First-principles data

Formula & Symmetry & System & Method & Mean electron mass [m_e] & expt. \\
\hline
wurtzite ZnTe & - & under uniaxial strain of +2% in the [11-20] direction & HSE12s & 0.12 & unstrained ZnTe (F-43m): electron mass 0.13 m_e \\
Li2O & Pnma & +1.5% biaxial strain in the (100) plane & r2SCAN & 0.84 & - \\